Computed values

ThO2 (Fm-3m), geometry optimized with r2SCAN
functional: LAK
calculated band-gap energy: 5.03 eV
measured: band gap 5.4 eV (fluorite (cubic), single crystal, spectroscopic ellipsometry)

GdB6 (Pm-3m)
functional: LDA
bulk elastic modulus: 183 GPa
measured: bulk modulus 190 GPa (single crystal, 298 K, X-ray compression)

Cs2ZnGe3Te8 (P212121), after r2SCAN+rVV10 structural relaxation
functional: G0W0 from HSE06
calculated minimum direct energy gap: 1.56 eV
measured: band gap 1.07 eV (orthorhombic)

orthorhombic KClO4
functional: HSE06+D3
ε(0): 5.6
measured: static permittivity 5.9 (295 K, dielectric measurement at 2 MHz)

wurtzite AlN
functional: LDA
highest zone-center phonon frequency with LO-TO splitting: 916 cm^-1
measured: zone-centre LO phonon 917 cm⁻¹ (wurtzite, E1, low temperature, first-order Raman scattering)

gamma′-Ni3Al (Pm-3m)
functional: AM05
heat of formation: -0.44 eV per atom
measured: formation enthalpy -160 kJ/mol (give or take 0.017, at room temperature, by solution calorimetry)

zincblende ZnSe (F-43m)
functional: HSEsol
remark: of the electrons alone, at long wavelengths
refractive index (RI): 2.48
optical birefringence: 0.000
measured: refractive index 2.66 (zincblende, wavelength within 546-633 nm)

Tl2SnS3 (C2/m), on the r2SCAN+rVV10 structure
functional: QSGW with the vertex
calculated band-gap energy: 2.02 eV
measured: band gap 1.44 eV (monoclinic)